Simulation summary

When MnIn in P6/mmm (+2% uniaxial strain along [11-20], other dimensions held) is calculated with SevenNet-0 (machine-learned potential), the lowest zone-center optical phonon frequency (negative if imaginary) is 45.67 cm^-1.

We ran MACE-MPA-0 (machine-learned potential) on CaLa2ZrO6 in No. 148 and found that its lowest zone-center optical phonon frequency (negative if imaginary) is 92.73 cm^-1.

We ran PBEsol on La2P in Pnnm and found that its lowest zone-center optical phonon frequency (negative if imaginary) is 47.24 cm^-1, its electron-phonon interaction constant lambda is 0.603 and its electronic mean free path ℓ at 300 K is 2.205 nm.

When Mg3HgS2Se2 in No. 160 is calculated with PBEsol, the lowest zone-center optical phonon frequency (negative if imaginary) is 27.58 cm^-1.

When AgSeO3 in No. 11 (ε_biax = +4.5% in the (001) plane) is calculated with PBEsol, the lowest zone-center optical phonon frequency (negative if imaginary) is -233.3 cm^-1.

We ran LDA on 1T-HfSe2 in P-3m1 (-0.8% uniaxial strain along [1-100]) and found that its lowest zone-center optical phonon frequency (negative if imaginary) is 103.1 cm^-1.

When Ga2NP in No. 156 is calculated with PBEsol, the lowest zone-center optical phonon frequency (negative if imaginary) is 63.96 cm^-1.

When InTaF6 in R-3m is calculated with SevenNet-l3i5 (machine-learned potential), the lowest zone-center optical phonon frequency (negative if imaginary) is -51.10 cm^-1.

We ran r2SCAN on Rb2SeF4Br2 in No. 139 and found that its lowest zone-center optical phonon frequency (negative if imaginary) is 22.01 cm^-1, its average ε_∞ is 3.013, its polarization-averaged long-wavelength refractive index is 1.736 and its extraordinary minus ordinary refractive index is 0.584.

When NiSi2 in No. 225 (ε_biax = +1.5% in the (110) plane) is calculated with r2SCAN, the lowest zone-center optical phonon frequency (negative if imaginary) is 293.7 cm^-1.

We ran PBEsol on A15 Nb3Au (ε_biax = +0.5% in the (110) plane) and found that its lowest zone-center optical phonon frequency (negative if imaginary) is 81.69 cm^-1.

When TaCdAg in No. 129 is calculated with PET-OMat-S (machine-learned potential), the lowest zone-center optical phonon frequency (negative if imaginary) is 22.37 cm^-1.

We ran MACE-MPA-0 (machine-learned potential) on FePb2 in No. 136 (remark: not the ground state) and found that its lowest zone-center optical phonon frequency (negative if imaginary) is 27.86 cm^-1.

We ran SevenNet-l3i5 (machine-learned potential) on SrIr2P2 in No. 154 and found that its lowest zone-center optical phonon frequency (negative if imaginary) is 57.37 cm^-1.

When YNiB2 in Amm2 (at 4 GPa) is calculated with PBEsol, the lowest zone-center optical phonon frequency (negative if imaginary) is 151.9 cm^-1.

We ran PBEsol on karelianite (V2O3) (uniaxial strain ∥ [0001]: +2.4%, transverse dimensions constant) (remark: doubtful) and found that its lowest zone-center optical phonon frequency (negative if imaginary) is 225.5 cm^-1.

We ran Stillinger-Weber (force field) on Zn4SSe3 in P3m1 (at 1.5 GPa) and found that its lowest zone-center optical phonon frequency (negative if imaginary) is 56.68 cm^-1.

We ran PBEsol on Si2CGe in No. 115 (-1% [100] uniaxial strain) and found that its lowest zone-center optical phonon frequency (negative if imaginary) is 72.26 cm^-1.

We ran PBEsol on VMoSi3Ge in No. 8 and found that its lowest zone-center optical phonon frequency (negative if imaginary) is 186.0 cm^-1.

When CdZn5SSe5 in No. 8 is calculated with PBEsol, the lowest zone-center optical phonon frequency (negative if imaginary) is 38.02 cm^-1.

We ran r2SCAN on γ-Ge3N4 in Fd-3m (+3% uniaxial strain along [111], other dimensions held) and found that its lowest zone-center optical phonon frequency (negative if imaginary) is 144.3 cm^-1, its average ε_∞ is 6.578, its polarization-averaged long-wavelength refractive index is 2.565 and its extraordinary minus ordinary refractive index is 0.058. When unstrained Ge3N4 (Fd-3m) is measured, the refractive index is 2.4 (Brillouin scattering combined with laser ultrasonics).

We ran SevenNet-0 (machine-learned potential) on Ta2NbRu6Pt3 in No. 12 and found that its lowest zone-center optical phonon frequency (negative if imaginary) is 53.24 cm^-1.

When ZnSc2InN in No. 123 is calculated with r2SCAN, the lowest zone-center optical phonon frequency (negative if imaginary) is 39.16 cm^-1, the phonon resistivity ρ_ph perpendicular to c at T = 300 K is 50.71 micro-ohm cm, the ρ_ph(300 K) along c is 70.52 micro-ohm cm, the electron-phonon interaction constant lambda is 0.373 and the electronic mean free path ℓ at 300 K is 5.988 nm.

We ran Stillinger-Weber (force field) on Hg5S4Te in No. 82 and found that its lowest zone-center optical phonon frequency (negative if imaginary) is 64.16 cm^-1.

When Rb2TeBr6 in No. 87 is calculated with PBEsol, the lowest zone-center optical phonon frequency (negative if imaginary) is 19.22 cm^-1.

When GaAu2Sb in No. 166 is calculated with PET-OMAD-S (machine-learned potential) (remark: doubtful: it relaxed to a cell whose proportions differ from the given one's by over 8%), the lowest zone-center optical phonon frequency (negative if imaginary) is 70.46 cm^-1.

We ran HSE06 on Al3B2As5 in No. 160 (ε_biax = -2.4% in the (10-10) plane) and found that its lowest zone-center optical phonon frequency (negative if imaginary) is 49.21 cm^-1.

We ran r2SCAN on Ti2GaN in No. 166 (at a pressure of 20 GPa) and found that its lowest zone-center optical phonon frequency (negative if imaginary) is 160.5 cm^-1.

When PdPt2Bi2 in No. 166 (ε_biax = +2% in the (0001) plane) is calculated with HSE06, the lowest zone-center optical phonon frequency (negative if imaginary) is 66.20 cm^-1.

When CaAg2Ge2 in I4/mmm (-2% uniaxial strain along [110]) is calculated with PBEsol, the lowest zone-center optical phonon frequency (negative if imaginary) is 61.95 cm^-1.

We ran PET-OMAD-S (machine-learned potential) on Cu2InGaO4 in P2/m and found that its lowest zone-center optical phonon frequency (negative if imaginary) is 49.74 cm^-1.

We ran PBEsol on HfTi2NbN4 in No. 25 and found that its lowest zone-center optical phonon frequency (negative if imaginary) is 175.4 cm^-1, its electron-phonon interaction constant lambda is 0.465 and its electronic mean free path ℓ at 300 K is 4.844 nm.